DFT results

Task: estimate the PBEsol result for iron(II,III) sulfide in Fd-3m, no. 227.
Answer: electronic density of states near the Fermi level (within about 0.4 eV) 0.958 states/eV per atom, DOS spin polarization near EF -32.61 % and maximum local spin moment 1.494 Bohr magnetons

Q: What does optB86b-vdW give for ordered Sn0.5Ge0.5 in C2/m, no. 12 (+0.75% biaxial strain in the (001) plane)?
A: The D(EF) is 0.524 states/eV per atom, the strain energy Es is 0.849 meV per atom and the average in-plane stress (σxx + σyy)/2 (tensile > 0) is 0.815 GPa.

Task: estimate the rev-vdW-DF2 result for HfZrTiN3 in P3m1 (+0.5% uniaxial strain along [0001]).
Answer: calculated electronic band gap 0.0 eV

Task: estimate the PBE result for Hf5CrRu10B4 in P4/m.
Answer: average volume per atom 14 A^3/atom

Q: What does r2SCAN give for Hf2Si2SO7 in Cm?
A: The average volume per atom is 12 A^3/atom.

Q: What does PBE give for ScInO3 in R32, no. 155?
A: The average volume per atom is 13 A^3/atom.

Q: What does PBEsol give for BaSrTi2O6 in P4/mmm (-1.6% uniaxial strain along [110])?
A: The strain energy Es is 3.011 meV per atom and the uniaxial tensile stress (negative in compression) is -4.856 GPa.

Task: estimate the PBEsol result for Sc2Te3 in C2/c (+3% biaxial strain in the (001) plane, other dimensions held).
Answer: mean NN distance 2.938 angstrom, shortest Sc–X distance (X in the first shell) 2.934 angstrom and distance from scandium to the furthest atom in its first coordination sphere 3.062 angstrom

Q: What does MS2 give for Pd5CuSn6 in P-3m1, no. 164?
A: The electronic density of states near the Fermi level (within about 0.4 eV) is 0.392 states/eV per atom.

Q: What does LAK give for MgSnO2 in P21/m, no. 11 (-1% uniaxial strain along [010])?
A: The electron effective mass is 0.66 m0.

Q: What does PBE give for CdZnSnO4 in Pmma (+1.6% biaxial strain in the (001) plane) (remark: doubtful)?
A: The hole conductivity effective mass (directional harmonic mean) is 3.362 m0.

Q: What does r2SCAN give for Zr2N2O in C2/m, no. 12?
A: The average volume per atom is 12 A^3/atom.

Q: What does PET-OMAD-S (machine-learned potential) give for TlAg3Se2 in C2/m, no. 12 (-2.4% biaxial strain in the (001) plane)?
A: The average volume per atom is 22 A^3/atom.

Task: estimate the PBE result for Fe2CoPt in Pmm2.
Answer: distance from cobalt to the furthest atom in its first coordination sphere 2.983 angstrom

Task: estimate the MACE-MPA-0 (machine-learned potential) result for Ru2CoNi in R-3m (-1.2% biaxial strain in the (11-20) plane).
Answer: strain energy Es 5.254 meV per atom and average in-plane stress (σxx + σyy)/2 (tensile > 0) -5.680 GPa

Task: estimate the LDA result for TaMo7 in C2/m, no. 12 (at 16 GPa).
Answer: average volume per atom 14 A^3/atom

Task: estimate the GFN1-xTB (tight binding) result for SiC5 in P3m1.
Answer: average volume per atom 7 A^3/atom

Q: What does revPBE give for silver tantalate in Pm-3m, no. 221 (-3% biaxial strain in the (001) plane)?
A: The electron effective mass is 0.34 m0.

Task: estimate the PET-OMat-S (machine-learned potential) result for Hf2ZrCN2 in C2, no. 5 (C2 order).
Answer: G_Hill 151.6 GPa, polycrystalline Young's modulus (Hill) 375.4 GPa, highest Gamma-point phonon wavenumber of the calculated cell 617.4 cm⁻¹ and energy relative to the ordered Imm2 structure -0.612 meV per atom

Q: What does HSE06@PBE give for InB2P3 in R3, no. 146 (+2% biaxial strain in the (11-20) plane)?
A: The calculated electronic band gap is 1.0 eV.

Task: estimate the HSE06 result for In3B2N5 in R3m.
Answer: calculated electronic band gap 1.4 eV

Q: What does PET-OMAD-S (machine-learned potential) give for HfTaC2 in P4/mmm, no. 123 (at 5 GPa)?
A: The average volume per atom is 11 A^3/atom.

Task: estimate the PET-OMat-S (machine-learned potential) result for Co2Ni3Si10 in Immm, no. 71.
Answer: lowest zone-center optical phonon frequency (negative if imaginary) 88.84 cm⁻¹

Task: estimate the PBEsol result for simple cubic tin.
Answer: average volume per atom 28 A^3/atom
Experiment gives Sn (I41/amd) a volume of 27.06 Å³/atom (298 K, diffraction).

Task: estimate the PBEsol result for Ga4AlBi5 in I-4 (on the lattice of Ga4AlSb5) (remark: doubtful).
Answer: electronic density of states near the Fermi level (within about 0.2 eV) 0.035 states/eV per atom

Q: What does PBE give for TiRe3S4Te4 in R3m, no. 160?
A: The electronic density of states near the Fermi level (within about 0.4 eV) is 0.479 states/eV per atom.

Q: What does PET-MAD-S 1.6 (machine-learned potential) give for vanadium nitride in P63mc, no. 186?
A: The second-order elastic constant C44 is 44.56 GPa, the VRH Poisson's ratio is 0.418, the aggregate compressional wave velocity VP is 7.423 km/s, the transverse acoustic velocity vT in polycrystalline form is 2.785 km/s and the Debye temperature from elastic constants is 427.5 K.
Measurements on VN (Fm-3m) find a Poisson's ratio of 0.256 (film, VRH average of measured elastic constants). Measurements on VN (NaCl type, Fm-3m) find a Debye temperature of 527 K (298 K, diffraction, X-ray Debye-Waller factors).

Task: estimate the SevenNet-0 (machine-learned potential) result for Sc2PtPdBi2 in R3m, no. 160.
Answer: B0 93 GPa

Q: What does PW91 give for Na2HgO2 in I4/mmm, no. 139 (+0.8% biaxial strain in the (001) plane) (remark: doubtful)?
A: The hole conductivity effective mass (directional harmonic mean) is 1.942 m0.

Task: estimate the WC result for ordered In0.5Ga0.25Al0.25Sb in Fmm2, no. 42 (remark: doubtful: it includes the strain energy of another functional's geometry).
Answer: energy relative to the ordered Pm structure -0.627 meV per atom

Task: estimate the HSE06@PBE result for γ-indium(III) selenide in P61, no. 169.
Answer: calculated electronic band gap 1.8 eV
Experimentally, it has a band gap of 1.81 eV (γ).

Task: estimate the PW91 result for TaInO2 in P-6m2, no. 187 (remark: doubtful).
Answer: Fermi velocity averaged over the Fermi surface 4.795 10⁵ m/s